{"formula": "Mg2PbSe3", "sg": "No. 164", "xc": "PET-MAD-S 1.6 (machine-learned potential)", "ΔEf [eV/atom]": -1.17}
{"formula": "Cr2AlO4", "sg": "I41/amd", "xc": "PET-OMat-S (machine-learned potential)", "remark": "doubtful", "isotropic shear modulus μ (Hill approximation) [GPa]": 57.80, "Young's modulus (Voigt–Reuss–Hill average) [GPa]": 160.4, "Poisson's ratio (Voigt–Reuss–Hill average)": 0.388, "polycrystalline longitudinal sound velocity [km/s]": 8.442, "S-wave velocity of the polycrystalline material [km/s]": 3.616, "θD^el [K]": 556.2}
{"formula": "ZnMg6S7", "sg": "No. 166", "xc": "DFT (PBE)", "conduction-band effective mass [m0]": 0.41}
{"formula": "ZrGeSi2O8", "sg": "C2", "xc": "PBE0@PBE", "theoretical min. direct gap [eV]": 7.321}
{"formula": "Al3MgB8", "sg": "No. 47", "case": "+1.2% biaxial strain parallel to (001)", "xc": "DFT (PBEsol)", "volume per atom [Å3/atom]": 8.8}
{"formula": "wurtzite ZnSe", "xc": "PBE0@PBE", "theoretical energy band gap [eV]": 3.29, "experimental value": "band gap 2.8 eV (wurtzite, 300 K, direct)"}
{"formula": "dhcp Al", "xc": "PW91", "near-Fermi-level density of states (DOS, window half-width ≈ 0.2 eV) [states/eV per atom]": 0.418}
{"formula": "TaPbO3", "sg": "No. 221", "case": "under 20 GPa pressure", "xc": "CHGNet 0.3.0 (machine-learned potential)", "lowest Γ-point phonon frequency excluding acoustic modes (imaginary reported as negative) [cm-1]": 69.83}
{"formula": "InGaAl2AsP2Sb", "sg": "Pm", "case": "+2.25% shear strain between [001] and [010]", "xc": "WC", "energy difference ΔE with respect to the unstrained lattice [meV atom⁻¹]": 1.081, "shear stress σs [GPa]": 0.625}
{"formula": "Zn3PSb", "sg": "No. 25", "xc": "SCAN", "near-Fermi-level density of states (DOS, window half-width ≈ 0.2 eV) [states/eV per atom]": 0.159}
{"formula": "Sn6O", "sg": "No. 163", "xc": "DFT (PBE)", "remark": "without LO-TO splitting", "top zone-centre optical mode [cm-1]": 116}
{"formula": "Zn2Mg3O5", "sg": "No. 166", "xc": "DFT (r2SCAN)", "theoretical min. direct gap [eV]": 2.899}
{"formula": "PbBrI", "sg": "No. 156", "xc": "DFT (LDA)", "lowest Γ-point phonon frequency excluding acoustic modes (imaginary reported as negative) [cm-1]": 67.60}
{"formula": "Cd3MgSn2O8", "sg": "Pm", "xc": "DFT (PBEsol)", "remark": "doubtful", "hole eff. mass (directional harmonic avg.) [m0]": 2.845}
{"formula": "GaLi3", "sg": "No. 225", "xc": "DFT (PBE)", "volume per atom [Å3/atom]": 16.4}
{"formula": "NaLiC2", "sg": "Imm2", "case": "+3% biaxial strain in the (010) plane", "xc": "PET-OMAD-S (machine-learned potential)", "remark": "without LO-TO splitting", "top zone-centre optical mode [cm-1]": 1870}
{"formula": "Sn5Si7", "sg": "No. 156", "xc": "GFN1-xTB (tight binding)", "volume per atom [Å3/atom]": 26.1}
{"formula": "ZnMgO2", "sg": "No. 156", "case": "under 2.5 GPa pressure", "xc": "MACE-MPA-0 (machine-learned potential)", "volume per atom [Å3/atom]": 12.0}
{"formula": "Zr3Hf3N4O6", "sg": "No. 8", "case": "under +0.75% shear between [001] and [100]", "xc": "DFT (PBE)", "remark": "doubtful", "hole eff. mass (directional harmonic avg.) [m0]": 1.477}
{"formula": "AlGaAsSb", "sg": "No. 160", "case": "under +1.5% shear between [1-100] and [11-20]", "xc": "GW (G0W0 from PBE)", "remark": "doubtful: the step to a band edge, which was taken from another method's bands, may not hold here", "theoretical min. direct gap [eV]": 1.107}
{"formula": "TiSiO4", "sg": "No. 216", "case": "under 4 GPa pressure", "xc": "DFT (PBEsol)", "lowest Γ-point phonon frequency excluding acoustic modes (imaginary reported as negative) [cm-1]": -110.6, "average ε∞": 2.577, "long-wavelength index of refraction (isotropic average)": 1.605, "birefringence (ne − no)": 0.000}
{"formula": "SnZrS3Se", "sg": "No. 156", "case": "under 1.5 GPa pressure", "xc": "PET-OMAD-S+D3(BJ) (machine-learned potential)", "volume per atom [Å3/atom]": 20.8}
{"formula": "CaCu5-type Co5La", "sg": "No. 191", "xc": "MACE-MPA-0 (machine-learned potential)", "volume per atom [Å3/atom]": 14.6, "experimental value": "volume 14.96 Å³/atom (diffraction)"}
{"formula": "CrSi2", "sg": "No. 225", "xc": "PW91", "remark": "without LO-TO splitting", "top zone-centre optical mode [cm-1]": 301, "experimental value": "CrSi2 (P6422): highest zone-centre phonon 456 cm⁻¹ (single crystal, 295 K, circularly polarised Raman)"}
{"formula": "ZrSiC2", "sg": "No. 156", "xc": "DFT (PBEsol)", "volume per atom [Å3/atom]": 13.2}
{"formula": "AuHg3", "sg": "P63/mmc", "xc": "r2SCAN+D4", "remark": "doubtful: it includes the strain energy of another functional's geometry", "ΔEf [eV/atom]": 0.10}
{"formula": "In2Sc3N5", "sg": "No. 166", "case": "-2.4% biaxial strain parallel to (0001)", "xc": "DFT (PBEsol)", "theoretical min. direct gap [eV]": 1.557}
{"formula": "SnZnPAs", "sg": "No. 24", "case": "-1.5% [001] uniaxial strain", "xc": "SevenNet-l3i5 (machine-learned potential)", "volume per atom [Å3/atom]": 24.6}
{"formula": "alpha-TeVO4", "case": "+3% [100] uniaxial strain", "xc": "DFT (PBE)", "volume per atom [Å3/atom]": 13.3, "experimental value": "unstrained TeVO4 (P21/c): volume 12.78 Å³/atom (diffraction)"}
{"formula": "rutile MgF2", "sg": "P42/mnm", "xc": "DFT (PBE)", "lowest Γ-point phonon frequency excluding acoustic modes (imaginary reported as negative) [cm-1]": 92.20, "average ε∞": 2.003, "long-wavelength index of refraction (isotropic average)": 1.415, "birefringence (ne − no)": 0.014, "experimental value": "electronic permittivity 1.9 (rutile), refractive index 1.38 (tetragonal, anisotropic), size of the birefringence 0.012 (single crystal, green light, optically positive)"}
{"formula": "Ti2SnZrPb2Sr2O12", "sg": "No. 107", "case": "-3% biaxial (110) strain at constant perpendicular cell length", "xc": "CHGNet 0.3.0 (machine-learned potential)", "energy difference ΔE with respect to the unstrained lattice [meV atom⁻¹]": 24.70, "average in-plane normal stress (+ tensile, − compressive) [GPa]": -10.72}
{"formula": "AlZrCN", "sg": "P4/mmm", "case": "+1.5% biaxial strain in the (001) plane", "xc": "DFT (PBE)", "remark": "without LO-TO splitting", "top zone-centre optical mode [cm-1]": 602}